DFT results

1. Rb2NaP (space group No. 194), (10-10) face, 18.2 Å film: r²SCAN calculated band gap 0.00 eV
2. Mg2La2ZnCdIn2 (space group No. 115): mBEEF calculated band gap 0.00 eV
3. ordered GaP0.6As0.4 (space group No. 44), (010) face, 9.8 Å film: HSE06 calculated band gap 1.61 eV [expt.: bulk GaP0.6As0.4 (alloy, F-43m): band gap = 2.1 eV (300 K)]
4. RuO3 (space group No. 182), (11-20) face, 9.4 Å film: HSE12 calculated band gap 0.00 eV
5. La6RuSn2 (space group No. 189), (10-10) face, 14.5 Å film: HSE06 calculated band gap 0.00 eV
6. Ba5Mg4In4 (space group No. 12), (101) face, 9.4 Å film: HSE06 calculated band gap 0.00 eV
7. Rb2RhF6 (space group P-3m1), (11-20) surface, 11.8 Å film: HSE06 calculated band gap 1.22 eV
8. MgNi2H3 (space group No. 64), (110) face, 8.0 Å film: r²SCAN calculated band gap 0.00 eV
9. BaCoSi2, (100)-oriented film, about 10 Å thick (on the ordered crystal's own axes), with La for the outermost Ba: HISS calculated band gap 0.00 eV
10. half-Heusler NaCdAs: r²SCAN+rVV10 calculated band gap 0.00 eV
11. CuAlSe2 (space group R3m), (11-20) surface, 7.9 Å film: r²SCAN calculated band gap 1.35 eV [expt.: bulk CuAlSe2 (chalcopyrite, I-42d): band gap = 2.67 eV]
12. Mg2Cd2Hg4Te3Se5 (space group I4mm): GGA-PBEsol calculated band gap 0.00 eV